DFT results

Calculations on a tetragonal Ag2 In2 S5 Zn1(110) slab (I-42d, No. 122) with r2SCAN yield a surface energy per unit area of 0.44 J m⁻².
Calculations on an orthorhombic Ba2 Cu1 Sn3(110) slab (Fmmm, No. 69) with r2SCAN yield a surface energy per unit area of 0.63 J m⁻².
Calculations on Gd2PI2 (P-3m1) with r2SCAN+rVV10 yield a crystallographic density D$_{x}$ of 6.37 g/cc, an energy relative to competing phases of -90 meV per atom, a cohesive energy E$_{c}$ of 4.74 eV per atom and an electronic density of states at the Fermi level N(E$_{F}$) of 0.34 per eV per atom.
As measured, AgBi3S5 (C2/m) has a formation enthalpy of -323.4 kJ/mol, or -0.3724 eV/atom (298 K, EMF). With HSE06, we obtain for pavonite (AgBi$_{3}$S$_{5}$) a formation enthalpy of -0.33 eV per atom.
Calculations on a rhombohedral Ca1 Hf1 O3(01-12) slab (R3c, No. 161) with r2SCAN yield a surface energy per unit area of 1.46 J m⁻².
Measurements on Ge1 O3 Sr1 (cubic perovskite, Pm-3m) find a band gap of 2.7 eV. With G0W0 from r2SCAN, we obtain for orthorhombic Ge1 O3 Sr1 (P2$_{1}$2$_{1}$2$_{1}$, No. 19) a calculated QP gap at the G0W0 level of 6.49 eV.
With r2SCAN, we obtain for orthorhombic ordered Mg$_{0.5}$Hg$_{0.5}$Se (Pmn2$_{1}$, No. 31) a crystallographic density D$_{x}$ of 5.71 g/cc, an energy relative to competing phases of 16 meV per atom and a cohesive energy E$_{c}$ of 2.66 eV per atom.
Calculations on tetragonal ordered Cu$_{3}$Ta$_{0.5}$Nb$_{0.5}$Te$_{4}$ (P-4m2, No. 115) with r2SCAN+rVV10 yield a crystallographic density D$_{x}$ of 6.77 g/cc, an energy relative to competing phases of 0 meV per atom and a cohesive energy E$_{c}$ of 4.06 eV per atom.
With r2SCAN+rVV10, we obtain for the (01-12) surface of MgMnTe2 (R3m) (remark: may be polar) a surface energy per unit area of 0.67 J m⁻².
Calculations on the (010) surface of Sr3Bi5 (Fdd2) with r2SCAN yield a work function Φ of 3.37 eV.
With r2SCAN, we obtain for tetragonal As1 Co1 Sc4 (P4/nbm, No. 125) a site magnetic moment (max.) of 1.42 Bohr magnetons, a magnetization of 0.00 T, an abs((N_↑ − N_↓)/(N_↑ + N_↓)) at E$_{F}$ of 0.00 % and an energetic preference for ferromagnetism over the lowest-lying alternative ordering of -11.9 meV per magnetic atom.
Calculations on a rhombohedral Co3 Cu3 O12 Te2(02-21) slab (R-3, No. 148) (on: cation) with r2SCAN+U (remark: with the H2O and NH3 split) yield a cation-site adsorption energy of H$_{2}$O relative to that of NH$_{3}$ of 0.51 eV.
With PET-MAD, we obtain for orthorhombic Rh2 Si1 (Pnma, No. 62) (temperature: 1600) a difference between the highest and lowest coefficients of linear thermal expansion along the lattice axes over 300–1600 K, from molecular dynamics with a universal machine-learning interatomic potential of 8.1 ppm/K.
Calculations on trigonal P2 Sr1 Zn2 (P-3m1, No. 164) with an optimally tuned hybrid (PBE-based, with a spin-orbit correction) yield a calculated optimally tuned hybrid-functional separation between the lowest direct gap and the fundamental gap of 0.25 eV.
Calculations on rhombohedral Cr1 Ga1 Te3 (R-3, No. 148) with r2SCAN+rVV10 yield a formation enthalpy of -0.33 eV per atom.
With r2SCAN, we obtain for MgAuGa (P-62m) a crystallographic density D$_{x}$ of 9.11 g/cc, an energy relative to competing phases of -34 meV per atom, a cohesive energy E$_{c}$ of 3.11 eV per atom and an electronic density of states at the Fermi level N(E$_{F}$) of 0.27 per eV per atom.